Computed values

At the GGA-PBEsol level, BaCo2Si2 in I4/mmm (remark: without LO-TO splitting) shows a maximum zone-center phonon frequency (no LO-TO splitting) of 407 cm⁻¹.

According to r²SCAN, β-Al2TiO5 in Cmcm (-2% uniaxial strain along [001]) (remark: without LO-TO splitting) has a maximum zone-center phonon frequency (no LO-TO splitting) of 906 cm⁻¹.

According to GGA-PBEsol, V3Ni2 intermetallic in I4/mmm, No. 139 (+2% axial strain along [001] at fixed cross-section) (remark: without LO-TO splitting) has a maximum zone-center phonon frequency (no LO-TO splitting) of 292 cm⁻¹.

At the GGA-PBEsol level, PbSiCSn in P3m1, No. 156 (remark: without LO-TO splitting) shows a maximum zone-center phonon frequency (no LO-TO splitting) of 792 cm⁻¹.

At the GGA-PBEsol level, NiAs-type SnCu (remark: without LO-TO splitting) shows a maximum zone-center phonon frequency (no LO-TO splitting) of 236 cm⁻¹.

According to GGA-PBEsol, the barium manganese tungsten oxide BaMnWO6 in P312, No. 149 (uniaxial strain ε = -2% along [11-20]) (remark: without LO-TO splitting) has a maximum zone-center phonon frequency (no LO-TO splitting) of 786 cm⁻¹.

According to GGA-PBEsol, Zr2N2O in I4/mmm, No. 139 (remark: without LO-TO splitting) has a maximum zone-center phonon frequency (no LO-TO splitting) of 757 cm⁻¹.

At the GGA-PBEsol level, SnGeSi4 in P3m1, No. 156 (remark: without LO-TO splitting) shows a maximum zone-center phonon frequency (no LO-TO splitting) of 469 cm⁻¹.

According to r²SCAN, the hafnium titanium vanadium nitride HfTiVN3 in P3m1, No. 156 ((0001) plane strained biaxially by +0.8%) (remark: without LO-TO splitting) has a maximum zone-center phonon frequency (no LO-TO splitting) of 571 cm⁻¹.

At the r²SCAN level, Ag5Zn intermetallic in Pmmm, No. 47 (remark: without LO-TO splitting) shows a maximum zone-center phonon frequency (no LO-TO splitting) of 164 cm⁻¹.

At the r²SCAN level, TlMgInI2Br4 in C2 (remark: without LO-TO splitting) shows a maximum zone-center phonon frequency (no LO-TO splitting) of 235 cm⁻¹.

According to HSE06, MgTaCo2 intermetallic in P4/mmm, No. 123 ((001) plane strained biaxially by +1.6%) (remark: doubtful; without LO-TO splitting) has a maximum zone-center phonon frequency (no LO-TO splitting) of 270 cm⁻¹.

At the r²SCAN level, the lead magnesium selenide Pb6MgSe7 in I4/mmm, No. 139 (with the lattice vectors of Pb6CdSe7) (remark: without LO-TO splitting) shows a maximum zone-center phonon frequency (no LO-TO splitting) of 264 cm⁻¹.

At the r²SCAN level, TaWRu4Pt2 intermetallic in I4/mmm, No. 139 (remark: without LO-TO splitting) shows a maximum zone-center phonon frequency (no LO-TO splitting) of 255 cm⁻¹.

Experiment gives YTaO4 (C2/c) a highest zone-centre phonon of 825 cm⁻¹ (powder, Raman at room temperature). At the GGA-PBEsol level, fergusonite yttrium orthotantalate in C2/c, No. 15 (remark: without LO-TO splitting) shows a maximum zone-center phonon frequency (no LO-TO splitting) of 805 cm⁻¹.

According to GGA-PBEsol, Al7As2Sb5 in R3m, No. 160 (+2% axial strain along [11-20] at fixed cross-section) (remark: without LO-TO splitting) has a maximum zone-center phonon frequency (no LO-TO splitting) of 353 cm⁻¹.

At the MACE-MPA-0 (machine-learned potential) level, the barium yttrium aluminum oxide Ba2YAlO5 in Imma, No. 74 (with the lattice vectors of Ba2InAlO5) (remark: without LO-TO splitting) shows a maximum zone-center phonon frequency (no LO-TO splitting) of 777 cm⁻¹.

According to HSE06, the barium strontium fluoride BaSrF2 in R-3m, No. 166 ((0001) plane strained biaxially by +3%) (remark: without LO-TO splitting) has a maximum zone-center phonon frequency (no LO-TO splitting) of 277 cm⁻¹.

At the PET-OMat-S (machine-learned potential) level, Ba2ZnSeO6 in Fm-3m (remark: without LO-TO splitting) shows a maximum zone-center phonon frequency (no LO-TO splitting) of 585 cm⁻¹.

According to r²SCAN, the lutetium aluminum nitride Lu3AlN in Pm-3m, No. 221 (remark: without LO-TO splitting) has a maximum zone-center phonon frequency (no LO-TO splitting) of 462 cm⁻¹.

According to BEEF-vdW, GaSBr in C2/m, No. 12 (with the lattice vectors of AlSBr) (remark: without LO-TO splitting) has a maximum zone-center phonon frequency (no LO-TO splitting) of 350 cm⁻¹.

At the GGA-PBEsol level, Cs2CdZnF6 in Fm-3m (remark: without LO-TO splitting) shows a maximum zone-center phonon frequency (no LO-TO splitting) of 447 cm⁻¹.

According to GGA-PBEsol, Li7TaO6 in R3 (-2.25% biaxial strain in the (11-20) plane, other dimensions held) (remark: without LO-TO splitting) has a maximum zone-center phonon frequency (no LO-TO splitting) of 774 cm⁻¹.

According to GGA-PBEsol, double perovskite LiLa2NbO6 ((001) plane strained biaxially by +0.5%) (remark: without LO-TO splitting) has a maximum zone-center phonon frequency (no LO-TO splitting) of 703 cm⁻¹.

According to r²SCAN, Mg2CoPtCu4 intermetallic in I4/mmm, No. 139 (remark: not the ground state; without LO-TO splitting) has a maximum zone-center phonon frequency (no LO-TO splitting) of 331 cm⁻¹.

At the MACE-MPA-0 (machine-learned potential) level, the sodium indium phosphide Na3InP2 in Ibam, No. 72 (remark: without LO-TO splitting) shows a maximum zone-center phonon frequency (no LO-TO splitting) of 286 cm⁻¹.

According to GGA-PBEsol, Ba2Cu2CoO2S2 in I4/mmm, No. 139 (at 3 GPa) (remark: without LO-TO splitting) has a maximum zone-center phonon frequency (no LO-TO splitting) of 529 cm⁻¹.

At the GGA-PBEsol level, CaSb2 (calcium diantimonide) in Cmcm, No. 63 (remark: without LO-TO splitting) shows a maximum zone-center phonon frequency (no LO-TO splitting) of 194 cm⁻¹.

According to rVV10, SbI3Br2Cl6 in P-1, No. 2 (at 4.5 GPa) (remark: without LO-TO splitting) has a maximum zone-center phonon frequency (no LO-TO splitting) of 342 cm⁻¹.

According to EAM (force field), Pd3Au in I4/mmm (remark: without LO-TO splitting) has a maximum zone-center phonon frequency (no LO-TO splitting) of 190 cm⁻¹.

According to PET-OMat-S (machine-learned potential), KLa2NbO6 in C2/m (+3% biaxial strain in the (010) plane) (remark: without LO-TO splitting) has a maximum zone-center phonon frequency (no LO-TO splitting) of 746 cm⁻¹.

According to GGA-PBEsol, ScVB4 in Immm (remark: without LO-TO splitting) has a maximum zone-center phonon frequency (no LO-TO splitting) of 913 cm⁻¹.